Simulation summary

When ZnZrF6 in R-3 (ε = +1.6% along [0001], all other strain components zero) is calculated with HSE06+BSE, the binding energy of the lowest direct exciton is 2.713 eV, the energy of the lowest bright exciton is 6.563 eV and the refractive index at 589 nm with excitons is 1.529. When MgB2C2 in Pnnm is calculated with PBEsol, the volume is 9.2 Å³ per atom. We ran LDA on CuPt-ordered InAlP2 in R3m (at 3 GPa) and found that its volume is 21.7 Å³ per atom. We ran r2SCAN on Nb2RuMo4 in R3m and found that its density of states within about 0.2 eV of the Fermi level is 0.690 states/eV per atom. When Ca2ZnWO6 in I4/m is calculated with HSE06, the calculated smallest direct gap is 4.719 eV. We ran PBEsol on KCu3O2 in P-3m1 and found that its volume is 18.2 Å³ per atom. When Cs2Mg2SbBi in P4mm is calculated with PBEsol (remark: without LO-TO splitting), the highest zone-center phonon is 245 cm⁻¹. We ran HSE06 on RbIO3 in Pmn21 and found that its density is 4.497 g/cm³, its mean distance to the nearest neighbour is 2.062 Å, its lattice constant a is 6.461 Å, its lattice constant b is 4.563 Å, its lattice constant c is 6.521 Å and its mean distance from the Rb site to its 12 nearest neighbours is 3.272 Å. As measured, RbIO3 (perovskite type) has a density of 4.68 g/cm³ (X-ray cell volume). When Zr2InN in P63/mmc is calculated with LDA, the density of states within about 0.2 eV of the Fermi level is 0.393 states/eV per atom. We ran r2SCAN+rVV10 on SnAs2S2Te2 in R3m and found that its formation energy is -0.10 eV per atom. When Cu2CdGeTe2Se2 in Fmm2 is calculated with PBEsol, the volume is 25.2 Å³ per atom. When TaNO in C2/m is calculated with HISS+SOC, the calculated band gap is 4.02 eV. When it is measured, the optical gap is 2.15 eV (roughly, at an unstated temperature). We ran r2SCAN on Ge2BiGaTe5 in Cm and found that its formation energy is -0.10 eV per atom. We ran HSE06 on MgHg2Te3 in Cmc21 and found that its calculated smallest direct gap is 1.089 eV. We ran CAM-B3LYP on BaSr2ZnSi2O8 in P-3m1 and found that its calculated smallest direct gap is 9.726 eV, its shear modulus (Hill average) is 52.69 GPa, its Young's modulus (Hill average) is 136.7 GPa, its elastic constant C11 is 180.0 GPa, its elastic constant C12 is 87.58 GPa and its elastic constant C13 is 55.76 GPa. When SrIrRhS6 in P312 is calculated with HSE06, the lowest optical phonon at the zone centre (negative if imaginary) is -167.0 cm⁻¹.